When RbLuHfO4 [C2/m] is calculated with r2SCAN meta-GGA, the crystal density is 7.47 g/cm3, the energy above the convex hull of competing phases is 6 meV atom⁻¹ and the atomization energy per atom is 6.61 eV/atom.
When ZnCu$_4$La [P$\bar{6}$m2, no. 187] is calculated with r2SCAN meta-GGA, the shear modulus of elasticity is 34.4 GPa and the Young's modulus E is 92.7 GPa.
When Cd2NiO2(BO3) [Pbam] is calculated with r²SCAN+U, the max. atomic moment is 1.24 Bohr magnetons, the saturation magnetization is 0.00 T and the ferromagnetic stabilization energy relative to the lowest competing magnetic order is -5 meV per magnetic atom.
We ran r2SCAN meta-GGA on Nb$_4$TiSiB$_2$ [I4/mcm, no. 140] and found that its V/N is 14 A^3/atom.
When TbTlS$_2$ [R$\bar{3}$m, no. 166] is calculated with r²SCAN+rVV10, the crystal density is 6.84 g/cm3 and the energy above the convex hull of competing phases is -32 meV atom⁻¹.
When CuNb$_2$Sc$_2$P$_4$ [P$\bar{6}$m2, no. 187] is calculated with r2SCAN meta-GGA, the crystal density is 5.20 g/cm3, the energy above the convex hull of competing phases is 138 meV atom⁻¹, the atomization energy per atom is 5.37 eV/atom and the density of states at the Fermi level is 0.34 per eV per atom.
When Ti$_7$Ce$_2$N$_{11}$ [C2/m, no. 12] is calculated with DFT (PBE), the total magnetic moment per atom is 0.0 Bohr magnetons per atom.
When AgCsP$_2$ [C2/m, no. 12] is calculated with HSE06 hybrid DFT, the calculated min. direct gap is 1.59 eV.
When Li$_9$BN$_4$ [C2/m, no. 12] is calculated with r2SCAN meta-GGA, the crystal density is 1.53 g/cm3, the energy above the convex hull of competing phases is 67 meV atom⁻¹ and the atomization energy per atom is 3.42 eV/atom.
We ran r²SCAN+rVV10 on Ag$_2$KP$_3$ [C2/c, no. 15] and found that its calculated min. direct gap is 1.01 eV.
We ran HSE06 hybrid DFT on vacancy-ordered double perovskite SnRb$_2$Br$_6$ and found that its calculated band gap is 2.1 eV.
We ran r2SCAN meta-GGA on EuGeN [P4/nmm] and found that its max. atomic moment is 6.52 Bohr magnetons, its saturation magnetization is 1.52 T, its absolute DOS spin polarization at E$_F$ is 73 % and its ferromagnetic stabilization energy relative to the lowest competing magnetic order is 24 meV per magnetic atom.
When La$_3$Sb$_2$As [P$\bar{3}$m1, no. 164] is calculated with r2SCAN meta-GGA, the shear modulus of elasticity is 36 GPa and the Young's modulus E is 89 GPa.
We ran r2SCAN meta-GGA on BeBiLiO$_3$ [P$\bar{1}$, no. 2] and found that its total magnetic moment per atom is 0.0 Bohr magnetons per atom.
When Mn$_3$Mg$_2$Li$_2$As$_4$ [I$\bar{4}$2m, no. 121] is calculated with r2SCAN meta-GGA, the total magnetic moment per atom is 0.0 Bohr magnetons per atom.
We ran r²SCAN+U on MnLiSi$_2$O$_6$ [C2/c, no. 15] and found that its calculated band gap is 1.7 eV.
We ran r2SCAN meta-GGA on GdSr$_2$TlTe$_4$ [I4/mmm, no. 139] and found that its formation energy is -1.6 eV/atom.
In the lab, AlAgS2 (chalcopyrite, I-42d) shows a density of 3.94 g/cm³. We ran r²SCAN+rVV10 on AlAgS$_2$ [R$\bar{3}$m, no. 166] and found that its crystal density is 4.82 g/cm3, its energy above the convex hull of competing phases is 80 meV atom⁻¹ and its atomization energy per atom is 4.08 eV/atom.
When WCr$_2$Ba$_3$O$_9$ [R$\bar{3}$m, no. 166] is calculated with r²SCAN+U+rVV10, the crystal density is 6.82 g/cm3.
When Ni$_2$TeO$_6$ [P4$_2$/mnm, no. 136] is calculated with r²SCAN+U, the V/N is 10 A^3/atom.
Experiment gives Cr2MgO4 (Fd-3m) a formation enthalpy of -1778 kJ/mol (298 K). We ran r²SCAN+U on CaTi2O4-type Cr$_2$MgO$_4$ and found that its formation energy is -2.5 eV/atom.
When Pt$_3$Y$_2$Si [P$\bar{1}$, no. 2] (compare: mixture) is calculated with DFT-LDA, the V$_0$ (LDA) is 18.29 A^3/atom and the LDA formation energy is -1.214 eV/atom.
We ran r²SCAN+rVV10 on ordered Cs$_{0.5}$Rb$_{1.5}$Se [Pmc2$_1$, no. 26] and found that its crystal density is 3.89 g/cm3, its energy above the convex hull of competing phases is 2 meV atom⁻¹ and its atomization energy per atom is 2.73 eV/atom.
Experiment gives PdAs2O6 (P-31m) an ordered moment of 1.92 μB (for Pd, at 5 K, by neutron diffraction, on a powder). We ran r2SCAN meta-GGA on PdAs$_2$O$_6$ [P$\bar{3}$1m, no. 162] and found that its max. atomic moment is 1.36 Bohr magnetons, its saturation magnetization is 0.00 T and its ferromagnetic stabilization energy relative to the lowest competing magnetic order is -48.8 meV per magnetic atom.
We ran r²SCAN+U on Mn$_2$O$_3$ [Fdd2, no. 43] and found that its total magnetic moment per atom is 1.6 Bohr magnetons per atom.
When CoGeF$_8$ [P2$_1$/c, no. 14] is calculated with r²SCAN+U (remark: the magnetic order is undecided), the total magnetic moment per atom is 0.3 Bohr magnetons per atom.
We ran r2SCAN meta-GGA on TcN [P6$_3$mc, no. 186] (ISPIN = 1) and found that its crystal density is 8.43 g/cm3, its atomization energy per atom is 5.52 eV/atom and its density of states at the Fermi level is 0.61 per eV per atom.
When Bi$_2$O$_5$Se [Cc, no. 9] is calculated with r²SCAN+rVV10, the calculated min. direct gap is 3.46 eV.
Experimentally, S (octahedral (orthorhombic), Fddd) has a density of 2.07 g/cm³ (273 K). We ran r²SCAN+D4 on S [P3121] and found that its crystal density is 2.10 g/cm3.
When thortveitite-type V$_2$Cd$_2$O$_7$ is calculated with r²SCAN+rVV10, the bulk modulus B is 96 GPa.
When AlNi$_2$ [P$\bar{3}$m1, no. 164] is calculated with r2SCAN meta-GGA, the total magnetic moment per atom is 0.0 Bohr magnetons per atom.
We ran r2SCAN meta-GGA on RbAlH4 [I41/amd] and found that its formation energy is -0.3 eV/atom.